DFT results

* ordered InTe<sub>0.5</sub>Se<sub>0.25</sub>S<sub>0.25</sub>, atomically thin sheet, -1.5% uniaxial strain along the shortest lattice vector: DFT (PBE) lattice parameter a 4.120 Å, b-axis lattice constant 7.263 Å, average nearest-neighbour interatomic distance 2.723 Å, z<sub>max</sub> − z<sub>min</sub> of the atomic positions 5.537 Å, shortest Se–neighbor distance in the first coordination shell 2.702 Å, distance from selenium to the furthest atom in its first coordination sphere 2.727 Å
* Eu<sub>2</sub>CdAs<sub>2</sub> [Cmc2<sub>1</sub>]: PBE+U lattice parameter a 4.461 Å, b-axis lattice constant 16.91 Å, cell parameter along the c axis 7.605 Å; vs measured: a = 4.442, b = 16.847, c = 7.498 Å (150 K, diffraction, on the paper's own axes)
* In<sub>2</sub>AlP<sub>2</sub>As [P3m1], pressure: 1 GPa: DFT (PBE) lattice parameter a 4.140 Å, cell parameter along the c axis 10.12 Å, mass density 4.349 g/cc, average nearest-neighbour interatomic distance 2.481 Å, shortest Al–neighbor distance in the first coordination shell 2.363 Å, distance from aluminum to the furthest atom in its first coordination sphere 2.509 Å
* C14 Laves phase TiFe<sub>2</sub> [P6<sub>3</sub>/mmc]: DFT (PBEsol) lattice parameter a 4.657 Å, cell parameter along the c axis 7.648 Å, mass density 7.379 g/cc, average nearest-neighbour interatomic distance 2.436 Å, shortest Ti–neighbor distance in the first coordination shell 2.725 Å, distance from titanium to the furthest atom in its first coordination sphere 2.867 Å; vs measured: a = 4.769 Å (C14 (MgZn2 type), 298 K)
* cadmium metastannate [C2/m]: DFT (PBE) lattice parameter a 13.97 Å, b-axis lattice constant 3.336 Å, cell parameter along the c axis 6.498 Å, mass density 6.351 g/cc, average nearest-neighbour interatomic distance 2.070 Å, cell angle beta (conventional cell) 105.4 degrees; vs measured: CdSnO3 (perovskite type, Pnma): density 7.615 g/cm³ (X-ray cell volume)
* Cs2LiBiBr6 [Fm-3m], -0.5% uniaxial strain along [111]: DFT (PBEsol) lattice parameter a 11.05 Å, mass density 4.736 g/cc, average nearest-neighbour interatomic distance 2.946 Å, shortest Cs–neighbor distance in the first coordination shell 3.896 Å, distance from cesium to the furthest atom in its first coordination sphere 3.915 Å, mean lateral strain ε<sub>lat</sub> 0.144 %
* Fe<sub>3</sub>NiB<sub>2</sub> [Fmm2], -2% isotropic strain within the (001) plane: DFT-LDA lattice parameter a 4.010 Å, b-axis lattice constant 6.791 Å, cell parameter along the c axis 7.190 Å, mass density 8.407 g/cc, average nearest-neighbour interatomic distance 2.072 Å, shortest Fe–neighbor distance in the first coordination shell 2.071 Å
* ordered MoS<sub>0.75</sub>Te<sub>1.25</sub> [Cm], uniaxial strain ε = -0.75% along [100]: r²SCAN+rVV10 lattice parameter a 27.75 Å, b-axis lattice constant 3.397 Å, cell parameter along the c axis 5.875 Å, mass density 6.851 g/cc, average nearest-neighbour interatomic distance 2.590 Å, shortest Mo–neighbor distance in the first coordination shell 2.422 Å
* MgSiN2 [P3m1], +1% biaxial strain in the (0001) plane: DFT (PBE) lattice parameter a 3.140 Å, cell parameter along the c axis 5.283 Å, mass density 2.961 g/cc, average nearest-neighbour interatomic distance 1.801 Å, shortest Si–neighbor distance in the first coordination shell 1.649 Å, distance from silicon to the furthest atom in its first coordination sphere 1.649 Å; vs measured: unstrained MgSiN2 (Pna21): density 3140 kg/m³ (ceramic, 300 K)
* barium metasilicate [Amm2]: DFT (PBEsol) lattice parameter a 3.192 Å, b-axis lattice constant 6.334 Å, cell parameter along the c axis 6.505 Å, mass density 5.389 g/cc, average nearest-neighbour interatomic distance 1.863 Å, shortest O–neighbor distance in the first coordination shell 1.620 Å; vs measured: BaSiO3 (orthorhombic, P212121): density 4.399 g/cm³ (298 K)
* NbMo2ReS8 [Imm2], -0.75% biaxial strain in the (010) plane: PBE+D3(BJ) lattice parameter a 3.137 Å, b-axis lattice constant 24.24 Å, cell parameter along the c axis 5.435 Å, mass density 5.845 g/cc, average nearest-neighbour interatomic distance 2.394 Å, shortest S–neighbor distance in the first coordination shell 2.385 Å
* BaGdMn<sub>2</sub>O<sub>5</sub> [P4/mmm]: PBE+U lattice parameter a 3.987 Å, cell parameter along the c axis 7.853 Å